Calculated properties

| Crystal | Space group | Case | Theory | Remark | Result | observed |
|---|---|---|---|---|---|---|
| Ruddlesden-Popper Ba₃Zr₂S₇ | I4/mmm | biaxial ε∥ = -2.4%, (001) plane | r2SCAN+D3(BJ)-ATM | - | hole effective mass (harmonic mean over directions) 0.773 mₑ; strain energy Es 15.58 meV/atom; mean in-plane normal stress in the tension-positive convention -4.133 GPa | - |
| LuSiGeNbO₈ | I4̄m2 | - | r2SCAN | doubtful | hole effective mass (harmonic mean over directions) 2.951 mₑ | - |
| BaMg2Bi2 | P-3m1 | - | TPSS | - | hole effective mass (harmonic mean over directions) 0.129 mₑ | - |
| Ta₃NbO₁₀ | Pm | at 20 GPa | PBEsol | - | hole effective mass (harmonic mean over directions) 1.808 mₑ | - |
| BaSr₂Ti₃O₉ | P3̄m1 | (0001) plane strained biaxially by +2.25%, remaining dimensions unchanged | PBEsol | doubtful: the result may have an error that comes from the set-up or the analysis | hole effective mass (harmonic mean over directions) 1.215 mₑ | - |
| spinel tin nitride | - | at 9 GPa | PBEsol | doubtful | hole effective mass (harmonic mean over directions) 0.809 mₑ | - |
| BaSrZr2O6 | P4/mmm | -0.75% biaxial strain in the (001) plane | PBEsol | doubtful | hole effective mass (harmonic mean over directions) 1.224 mₑ | - |
| 3C-silicon carbide | F4̄3m | +0.75% axial strain in the [110] direction | PBE | - | hole effective mass (harmonic mean over directions) 0.486 mₑ; strain energy Es 0.639 meV/atom; uniaxial normal stress (compression negative) 3.302 GPa | unstrained SiC (3C, F-43m): hole mass 0.45 m_e |
| α-lead(II) oxide | P4/nmm | - | r2SCAN | - | hole effective mass (harmonic mean over directions) 2.710 mₑ | - |
| rhombohedral lanthanum aluminate | R3̄c | biaxial ε∥ = +0.8%, (0001) plane | optB88-vdW | doubtful | hole effective mass (harmonic mean over directions) 1.642 mₑ | - |
| Al₇PAs₅Sb | R3m | - | TPSS | - | hole effective mass (harmonic mean over directions) 0.298 mₑ | - |
| Mg₂SnGeO₆ | R3 | - | PBE | doubtful | hole effective mass (harmonic mean over directions) 1.945 mₑ | - |
| Hf2ZrSnO8 | Pmm2 | - | r2SCAN | doubtful | hole effective mass (harmonic mean over directions) 1.553 mₑ | - |
| SnPI | Cm | +1.12% [010]/[001] shear strain | PBEsol | - | hole effective mass (harmonic mean over directions) 0.604 mₑ; strain energy Es 0.200 meV/atom; σ_shear 0.188 GPa | - |
| rock-salt cesium fluoride | - | at 3 GPa | WC | - | hole effective mass (harmonic mean over directions) 1.632 mₑ | - |
| LiAuTa₂O₆ | R3 | - | WC | - | hole effective mass (harmonic mean over directions) 1.370 mₑ | - |
| monoclinic tungsten trioxide | P2₁/c | -1% axial strain in the [100] direction | PBE | doubtful: the cells may differ in a second way, such as a distortion that only some of them made, so their differences needn't come from the stated change | hole effective mass (harmonic mean over directions) 1.872 mₑ; strain energy Es 0.177 meV/atom | - |
| GeSi3 | Cm | - | PBEsol | - | hole effective mass (harmonic mean over directions) 0.184 mₑ | - |
| HfSi5N8 | R-3m | - | PBEsol | - | hole effective mass (harmonic mean over directions) 0.614 mₑ; GH 191.8 GPa; modulus of elasticity (Hill average) 464.9 GPa; C11 558.9 GPa; C12 142.9 GPa | - |
| magnesium phosphide (Mg₃P₂) | P3̄m1 | - | vdW-DF-C09 | - | hole effective mass (harmonic mean over directions) 0.290 mₑ; GH 31.83 GPa; modulus of elasticity (Hill average) 81.72 GPa; C11 118.0 GPa; C12 54.64 GPa | - |
| WMoS₂Se₂ | P6̄m2 | - | PBE+D3(BJ) | - | hole effective mass (harmonic mean over directions) 0.750 mₑ; GH 46.41 GPa; modulus of elasticity (Hill average) 111.0 GPa; C11 218.6 GPa; C12 45.44 GPa | - |
| GeS | R3m | - | PBE | - | hole effective mass (harmonic mean over directions) 0.227 mₑ; GH 27.87 GPa; modulus of elasticity (Hill average) 67.29 GPa; C11 105.5 GPa; C12 28.10 GPa | GeS (orthorhombic layered, Pnma): hole mass 1.59 m_e (along b, 77 K, ARPES) |
| h-boron nitride | - | - | PBE+rVV10L | doubtful | hole effective mass (harmonic mean over directions) 0.933 mₑ | - |
| Li₂TaNbO₆ | R3̄ | at 2 GPa | PBEsol | doubtful | hole effective mass (harmonic mean over directions) 1.666 mₑ | - |